orthorhombic YCu2 (space group Imma, #74) was studied in vdW-DF3-opt2, where its G (polycrystalline average) equals 23.1 GPa, its effective isotropic Young modulus Y equals 63.7 GPa, its isotropic transverse contraction ratio equals 0.382, its c11 equals 136 GPa, its c12 equals 63.5 GPa and its c13 equals 94.0 GPa. geikielite (MgTiO3) was studied in DFT-PBE, where its G (polycrystalline average) equals 83.8 GPa, its effective isotropic Young modulus Y equals 214 GPa, its isotropic transverse contraction ratio equals 0.277, its c11 equals 311 GPa, its c12 equals 131 GPa and its c13 equals 80.2 GPa. Measurements on HfV2 (Fd-3m) find a Poisson's ratio of 0.37 (300 K, ultrasonic), a C11 of 128 GPa (Laves C15, 200 K) and a C12 of 102 GPa (Laves C15, 200 K). Within AM05, C15 HfV2 (space group Fd-3m) is found to have a G (polycrystalline average) of 2.53 GPa, an effective isotropic Young modulus Y of 7.54 GPa, an isotropic transverse contraction ratio of 0.492, a c11 of 160 GPa, a c12 of 152 GPa and a c13 of 152 GPa. When Mg2Si (Fm-3m) is measured, the shear modulus is 47.6 GPa (Voigt average from measured stiffnesses), the Young's modulus is 117 GPa, the Poisson's ratio is 0.18, the C11 is 121 GPa and the C12 is 22 GPa (single crystal, 298 K, adiabatic). Within revTPSS, cubic Mg2Si is found to have a G (polycrystalline average) of 46.7 GPa, an effective isotropic Young modulus Y of 110 GPa, an isotropic transverse contraction ratio of 0.175, a c11 of 119 GPa, a c12 of 24.9 GPa and a c13 of 24.9 GPa.